First-principles data

| crystal | symmetry | case | theory | remark | result | experiment |
|---|---|---|---|---|---|---|
| RaAlInTe₄ | I222 | [100] axis strained by +2.4%, remaining dimensions unchanged | r²SCAN+rVV10 | - | strain energy per atom 3.834 meV atom⁻¹; σ (uniaxial, tension positive) 1.333 GPa | - |
| ilmenite-type NiTiO₃ | - | +4.5% uniaxial strain parallel to [11̄00] | r²SCAN0 | not the ground state | net magnetic moment μ 0.40 μB per atom | unstrained NiTiO3 (R-3): saturation moment per atom = 0.446 μB (in a saturating field, 1.5 K, pulsed-field magnetisation) |
| B₅N₄P | I4̄ | - | PET-OMAD-S (machine-learned potential) | without LO-TO splitting | highest Γ-point phonon frequency 1082 cm^-1 | - |
| AuRhCu₂ | P4/mmm | - | HISS | doubtful: it relaxed to a cell whose proportions differ from the given one's by over 8% | min. optical phonon freq. at Γ (imag. as negative) 48.66 cm^-1 | - |
| body-centered cubic V | - | - | LDA+SOC | - | electronic DOS in a window of about ±0.4 eV centered on the Fermi energy 1.685 states/eV per atom | - |
| ordered SrBr₀.₇₅Cl₁.₂₅ | Pm | shear strain of +3.6% between the [100] and [010] directions | DFT (r2SCAN) | - | strain energy per atom 1.261 meV atom⁻¹; stress in shear 0.348 GPa | - |
| CaLaNO | R3m | lattice parameters set to SrLaNO values | HSE06+BSE | doubtful | binding energy Eb of the lowest-energy direct exciton 0.345 eV; lowest bright exciton energy 2.752 eV; n at 589 nm including e–h interaction 2.537 | - |
| AsFCl2 | Cm | - | DFT (LDA) | doubtful: it relaxed to a cell whose proportions differ from the given one's by over 8% | formation enthalpy -1.31 eV atom⁻¹ | - |
| Mg₂Si₃GeO₁₀ | P1̄ | - | DFT-PBEsol | - | static k value 8.9 | - |
| Ba₃Sb₂O₈ | R3̄m | (0001)-plane biaxial strain: -2.4% | DFT-PBEsol | - | calculated direct band gap 2.938 eV | - |
| K₅H₄Br | Immm | - | DFT (r2SCAN) | - | average volume per atom 26.3 Å^3/atom | - |
| Sr₂AlO₃H | I4mm | - | r²SCAN+rVV10 | - | average volume per atom 12.8 Å^3/atom | - |